Calculated properties

## Nb4Pt3Rh [P4/mmm], (1 1 0)-oriented surface, d_slab = 7.9 Å
PBEsol results
computed band gap: 0.00 eV

## Bi2InPd4Sb [Imm2]
PBEsol+DMFT results
computed band gap: 0.00 eV

## RbTeF6, (11-20) film, about 8 Å thick (on the ordered crystal's own axes)
LDA results
computed band gap: 0.00 eV

## HNSr [Cmcm]
HSE06 results
computed band gap: 2.36 eV

## BaLa2SnO6 [P21/c], (001) surface, 4.4 Å film
HISS results
computed band gap: 3.55 eV

## PPd2Sn [Pnma], (0 0 1)-oriented surface, d_slab = 13.6 Å
r²SCAN results
computed band gap: 0.00 eV

## SbSc [P63/mmc], (11-20)-oriented surface, d_slab = 8.2 Å
PBEsol results
computed band gap: 0.00 eV

## BrCaI2Rb [P21/m], (0 1 0)-oriented surface, d_slab = 9.2 Å
r²SCAN results
computed band gap: 4.26 eV

## Ca2AlGeAs [P21/m], (010) surface, 16.9 Å film
HSEsol results
computed band gap: 1.00 eV

## CrMo2CN2 [P-6m2], (11-20) surface, 7.0 Å film
r2SCAN+rVV10 results
computed band gap: 0.00 eV

## CrF6Tl2 [P-3m1], (11-20)-oriented surface, d_slab = 8.7 Å
HSE06 results
computed band gap: 2.27 eV

## Cu2PdY4Zn, (11-20) slab, approx. thickness: 7 Å, orientation: {110} (parent cubic basis), substitution: Au for outermost Cu
HSE06 results
computed band gap: 0.00 eV

## AlGa2Hf2 [Fdd2], (1 0 0)-oriented surface, d_slab = 11.6 Å
HSE03 results
computed band gap: 0.00 eV

## wurtzite-stannite CdCu2S4Si
HSE06 results
computed band gap: 2.37 eV
observed: band gap = 2.52 eV (powder, UV/Vis/NIR diffuse reflectance)

## CrCuO3SSr2 [P4/nmm], (1 0 0)-oriented surface, d_slab = 5.8 Å
r²SCAN results
computed band gap: 0.82 eV

## Co2CuNi3 [P-3m1], (0001)-oriented surface, d_slab = 18.2 Å
r²SCAN results
computed band gap: 0.00 eV

## Co2MgO3 [Immm]
HSE06 results
remark: not the ground state
computed band gap: 3.22 eV

## Fe4Ni7Pd [Cmmm]
HSE06 results
computed band gap: 0.00 eV

## HgMg2Se3 [Cc], (0 1 0)-oriented surface, d_slab = 19.1 Å
LDA results
computed band gap: 1.32 eV

## MoP, (110) film, about 8 Å thick
HSE06 results
computed band gap: 0.00 eV

## CaGaScZn [F-43m], (1 1 0)-oriented surface, d_slab = 7.3 Å
r2SCAN+SOC results
computed band gap: 0.00 eV

## BaCaSr4 [P4/mmm]
r²SCAN results
computed band gap: 0.00 eV

## Au2InZr3 [P4/mmm]
r2SCAN+SOC results
computed band gap: 0.00 eV

## BaHfS3 [R-3c], (10-10)-oriented surface, d_slab = 4.1 Å
r²SCAN results
computed band gap: 2.93 eV

## CuNiZr4 [P4/mcc], (1 0 1)-oriented surface, d_slab = 6.0 Å
r²SCAN results
computed band gap: 0.00 eV

## CoGa2Ti [Cmcm], (0 0 1)-oriented surface, d_slab = 9.2 Å
PBEsol results
computed band gap: 0.00 eV

## GaHf2Nb [P4/mmm], (1 1 0)-oriented surface, d_slab = 7.3 Å
HISS results
computed band gap: 0.00 eV

## Ag2Au5In3 [C2/c], (0 0 1)-oriented surface, d_slab = 10.3 Å
r²SCAN results
computed band gap: 0.00 eV

## Re2SSeTe2 [P-1], two-dimensional (2D) nanosheet, 2 ML
rVV10 results
computed band gap: 0.84 eV

## Se5Tl2, (010) slab, t ≈ 12 Å, outermost Se atoms replaced with Te
HSE06 results
computed band gap: 0.66 eV

## Ga6S6Se2Te [C2/m]
rev-vdW-DF2 results
computed band gap: 0.00 eV

## S3SnSr2 [C2/c]
SG4 results
computed band gap: 1.91 eV